Simulation summary

Measurements on unstrained Fe0.25Ni0.75 (alloy, Fm-3m) find a saturation moment per atom of 1.15 μB (single crystal, 300 K, disordered, volume magnetization).
Task: estimate the r2SCAN result for FeNi3 (Pm-3m) (fixed FePd3 cell).
Answer: net magnetization 1.44 μ_B/atom

Task: estimate the revPBE result for TiNbO4 (P-4m2).
Answer: net magnetization 0.16 μ_B/atom

Q: What does PBEsol give for Ru3Co2NiCu2 (C222)?
A: The net magnetization is 0.30 μ_B/atom.

Task: estimate the PBE+SOC result for RhCo (P-6m2) (+1.5% biaxial strain parallel to (11-20)).
Answer: net magnetization 1.21 μ_B/atom

In experiments on SrRuO3 (orthorhombic distorted perovskite (GdFeO3 type), Pnma), the saturation moment per atom is 0.28 μB (high-field magnetization).
Q: What does WC give for cubic monostrontium ruthenate (Pm-3m)?
A: The net magnetization is 0.28 μ_B/atom.

Task: estimate the PBE result for FeCr2S2Se2 (C2/m).
Answer: net magnetization 0.29 μ_B/atom

Q: What does RPBE give for Mn3SnP (R-3m)?
A: The net magnetization is 0.00 μ_B/atom.

In the lab, Co (Fm-3m) shows a saturation moment per atom of 1.7 μB (fcc, bulk phase value).
Q: What does PW91 give for cobalt metal (Fm-3m)?
A: The net magnetization is 1.60 μ_B/atom.